- CaGeO3 perovskite (Pnma): HSE06 lattice constant a 5.282 Å, lattice constant b 7.441 Å, lattice constant c 5.255 Å; vs experiment: a = 5.27, b = 7.447, c = 5.261 Å (single crystal, 295 K, single-crystal X-ray diffraction, on the paper's own axes)
- KAl2NbO6 (C2/c): PBEsol lattice constant a 8.810 Å, lattice constant b 11.53 Å, lattice constant c 6.156 Å, density 3.263 g/cm³, mean distance to the nearest neighbour 1.911 Å, β of the conventional cell 113.3 °
- Hf5ZnSb3 (P63/mcm), In substituting for Sb, 16.7% In: r²SCAN lattice constant a 8.560 Å, lattice constant c 5.758 Å, mean distance from the doped site to its 9 nearest neighbours 3.009 Å, change in volume per atom 0.273 %
- LaNi2In (Pmma), substitutional Ag on the In site (AgIn), 1 of 8 replaced: r²SCAN lattice constant a 5.234 Å, lattice constant b 4.108 Å, lattice constant c 7.141 Å, mean distance from the doped site to its 4 nearest neighbours 2.742 Å, change in volume per atom -0.866 %
- La2PdAu3Ge4 (P-4m2), substitutional In on the Ge site (InGe) (site 2 of 3), 1 of 16 replaced: r²SCAN lattice constant a 4.443 Å, lattice constant c 10.57 Å, mean distance from the doped site to its 4 nearest neighbours 2.731 Å, change in volume per atom 0.785 %
- stannite-type CuZn2InS4, substitutional Cd on the Zn site (CdZn), 6.25% Cd-doped: HSE06 lattice constant a 5.501 Å, lattice constant c 11.05 Å, mean distance from the doped site to its 4 nearest neighbours 2.519 Å, change in volume per atom 0.790 %
- SnGeBi2Te5 (R3m), Cl substituting for Te (next to 6 Bi), 1 in 20: r2SCAN+rVV10 lattice constant a 4.301 Å, lattice constant c 55.20 Å, mean distance from the doped site to its 6 nearest neighbours 3.228 Å, change in volume per atom -0.753 %
- L12 PdCu3: PBEsol lattice constant a 3.654 Å; vs experiment: a = 3.7 Å (L1_2 (AuCu3 type), composition approximate)
- Sn5Ge3Si4 (Pm): r²SCAN lattice constant a 7.344 Å, lattice constant b 4.195 Å, lattice constant c 10.31 Å
- Mg4Au5Cu (P4/mmm), substitutional Mn on the Mg site (MnMg) (14-fold site), 25% Mn-doped: r²SCAN (remark: doubtful: the k-mesh, or the interpolation on it, may be too coarse) lattice constant a 3.216 Å, lattice constant c 16.11 Å
- Cr3B2 (P4/mbm): r²SCAN lattice constant a 5.537 Å, lattice constant c 2.868 Å
- AgZnIn (P3m1): PBEsol lattice constant a 3.095 Å, lattice constant c 6.692 Å, density 8.619 g/cm³, mean distance to the nearest neighbour 2.769 Å, mean distance from In to its 12 nearest neighbours 3.021 Å
- CuAsF5 (C2/c), S substituting for F (next to 1 As), 1 in 20: r2SCAN+D3(BJ) (remark: not the ground state) lattice constant a 6.991 Å, lattice constant b 7.768 Å, lattice constant c 7.160 Å, mean distance from the doped site to its nearest neighbour 2.253 Å, change in volume per atom 3.186 %
- KFeAs (P4/nmm): PBEsol lattice constant a 3.845 Å, lattice constant c 10.30 Å, density 3.705 g/cm³, mean distance to the nearest neighbour 2.613 Å, shortest distance between two atoms 2.301 Å
- WSe2 (P-6m2): r2SCAN+rVV10 lattice constant a 3.303 Å, lattice constant c 26.51 Å
- WTi3O8 (Pmm2): r²SCAN lattice constant a 3.886 Å, lattice constant b 6.128 Å, lattice constant c 8.721 Å
- ZnS (P3m1), substitutional Ge on the Zn site (GeZn) (site 2 of 8), 4.17% Ge-doped: HSE06 lattice constant a 3.849 Å, lattice constant c 25.26 Å, mean distance from the doped site to its 4 nearest neighbours 2.580 Å, change in volume per atom 1.441 %
- WAs2 (C2/m), Sn substituting for W, 25% Sn: r²SCAN lattice constant a 9.372 Å, lattice constant b 3.691 Å, lattice constant c 7.640 Å, mean distance from the doped site to its 11 nearest neighbours 3.039 Å, change in volume per atom 9.153 %
- CdZnS2 (Cm), substitutional Hg on the Cd site (HgCd) (site 1 of 2), 1 of 8 replaced: r²SCAN lattice constant a 13.17 Å, lattice constant b 3.954 Å, lattice constant c 6.951 Å, mean distance from the doped site to its 4 nearest neighbours 2.556 Å, change in volume per atom 0.138 %
- Na2ZnGe2S6 (Cc), Li substituting for Na (6-fold site), 1 in 8: r²SCAN lattice constant a 7.290 Å, lattice constant b 12.36 Å, lattice constant c 11.57 Å, mean distance from the doped site to its 6 nearest neighbours 2.933 Å, change in volume per atom -0.370 %
- VMo2TaS8 (Pmm2), substitutional W on the Mo site (W_{Mo}) (site 2 of 2), 1 of 4 replaced: r2SCAN+rVV10 lattice constant a 3.217 Å, lattice constant b 12.20 Å, lattice constant c 5.585 Å, mean distance from the doped site to its 6 nearest neighbours 2.410 Å, change in volume per atom 0.079 %
- Mo3RuN4 (P-6m2), Mn substituting for Mo (site 4 of 4), 16.7% Mn: PBEsol lattice constant a 2.829 Å, lattice constant c 22.13 Å, mean distance from the doped site to its 6 nearest neighbours 2.084 Å, change in volume per atom -1.912 %
- UCo3 (C2/m), Ni substituting for Co (site 1 of 3), 1 in 27: r²SCAN lattice constant a 8.204 Å, lattice constant b 4.737 Å, lattice constant c 8.397 Å, mean distance from the doped site to its 6 nearest neighbours 2.431 Å, change in volume per atom 0.153 %
- MgCdHgTe3 (Cm), substitutional Cu on the Hg site (CuHg), 1 of 6 replaced: r²SCAN lattice constant a 15.22 Å, lattice constant b 4.586 Å, lattice constant c 6.494 Å, mean distance from the doped site to its 4 nearest neighbours 2.604 Å, change in volume per atom -1.906 %